Simulation summary

NbWSi4 (space group Cmmm) was studied in GGA-PBEsol, where its density ρ equals 7.761 g/cm³, its average nearest-neighbor distance ⟨dNN⟩ equals 2.642 Å, its lattice parameter a equals 4.566 Å, its cell length b equals 7.987 Å, its length of lattice vector c equals 4.566 Å and its mean distance d_avg of the 10 nearest atoms from the Nb site equals 2.646 Å.
Within revPBE+D3(BJ), SiO2 (space group I41/amd) is found to have a ΔHf of -2.6 eV/atom. Measurements on SiO2 (P3121) find a formation enthalpy of -910.9 kJ/mol (298 K, Kubaschewski thermochemical tables).